Computed values

Ba₂SrAg [Pnma, no. 62] by r2SCAN → volume per atom 47.9 Å³/atom
ScNi5 [P6/mmm] by r2SCAN → volume per atom 12.5 Å³/atom; vs measured: volume 12.34 Å³/atom (diffraction)
Mg₂ScSn₃ [Cmmm, no. 65] by BEEF-vdW → volume per atom 23.7 Å³/atom
ordered Ga₀.₆Al₀.₄P₀.₄Sb₀.₆ [R3m, no. 160] by PET-OMat-S (machine-learned potential) → volume per atom 26.2 Å³/atom